Calculated properties

Hf3Si3As8 in C2 | PET-OMat-S+D3(BJ) (machine-learned potential) | B_0: 67 GPa
Ga5CoY in P4/mmm | DFT-PBE | average DOS within approximately ±0.2 eV of the Fermi level: 0.296 states/eV per atom
cubic CdSe in F-43m | MS2 | volume: 28.5 Å3/atom; vs measured: CdSe (P63mc): volume 28.05 Å³/atom (diffraction)
Ag3In3Bi2 in Pmm2, at 4 GPa | MACE-MPA-0 (machine-learned potential) | volume: 23.3 Å3/atom
HfVCN in R3m, -1.5% biaxial strain in the (0001) plane | SevenNet-l3i5 (machine-learned potential) | volume: 10.3 Å3/atom
GeSi2N4 in Pm | DFT-PBEsol | transverse elastic wave velocity in the polycrystal: 5.097 km/s | Θ_D (elastic): 760.4 K
rutile-type VF2, +1% biaxial strain in the (001) plane, other dimensions held | DFT-PBE | computed energy band gap: 0.76 eV
ordered Ga0.5Al0.5Sb in Pmc21 | DFT (r2SCAN) | formation energy from the elements: -0.23 eV/atom